First-principles data

Crystal	Symmetry	System	observed	Functional	Remark	Result
Hf3ZrS8 (hafnium zirconium sulfide)	R-3m	[1-100] axis strained by +3.6%, remaining dimensions unchanged	-	HSE06+D3	doubtful: two programs disagree under rev-vdW-DF2	strain energy per atom 12.25 meV atom⁻¹
BaZnGa2Ge	I-4m2	-	-	PET-MAD-S 1.6 (machine-learned potential)	-	lowest Γ-point phonon frequency excluding acoustic modes (imaginary reported as negative) 37.75 cm^-1
C26H16O2	P21/c	at a pressure of 1.5 GPa	-	SCC-DFTB+LJ (tight binding)	-	calculated Eg^dir 2.429 eV
Pt2Ni2AgRu3	Amm2	-	-	r2SCAN	-	cell volume per atom 14 Å³/atom
Fe-Rh-In compound FeRh2In	Pm-3m	-	-	r2SCAN	-	formation energy -0.4 eV per atom
CsAuHgSe2 (cesium gold mercury selenide)	Cmme	-	-	r2SCAN	-	formation energy -0.7 eV per atom
SrCrF4 (strontium chromium fluoride)	I4/mcm	collinear AFM, moments changing sign from one (101) plane to the next	-	PBEsol+SOC	doubtful: it includes the strain energy of another functional's geometry	energy difference ΔE relative to the ferromagnetically initialised solution -3.58 meV per Cr atom
Na2H4InO4Cl	P4/nmm	-	-	MACE-MPA-0+D3(BJ) (machine-learned potential)	-	cell volume per atom 13 Å³/atom
SbAlI6	C2/m	-	-	r²SCAN+D3(BJ)	-	effective mass of electrons 1.04 m_0
Ba2SrSb2	P-3m1	-	-	r2SCAN	-	Debye temperature derived from elastic moduli 152.3 K
BaCuTiH6 (barium copper titanium hydride)	F-43m	-	-	PET-OMat-S (machine-learned potential)	-	cell volume per atom 13 Å³/atom
rhombohedral LaFeO3	R-3c	uniaxial strain ε = +2% along [11-20]	unstrained LaFeO3 (orthorhombic perovskite, Pnma): ordered moment = 4.6 μB (for Fe)	r2SCAN	-	largest atomic spin magnetic moment 3.929 μB; uniaxial stress σ (positive in tension) 4.986 GPa
Y4As3 (yttrium arsenide)	R-3m	at a pressure of 4 GPa	-	PBEsol	-	cell volume per atom 24 Å³/atom
Pr2CoCrO6 (praseodymium cobalt chromium oxide)	R-3	-	-	r2SCAN	doubtful: the cell isn't fully relaxed	net spin moment 1.0 μB/atom
W3TaS8 (tungsten tantalum sulfide)	P-6m2	-	-	GFN1-xTB (tight binding)	-	lowest Γ-point phonon frequency excluding acoustic modes (imaginary reported as negative) 11.58 cm^-1
KHTeO3	P-1	-	-	MACE-MPA-0 (machine-learned potential)	-	formation energy -1.5 eV per atom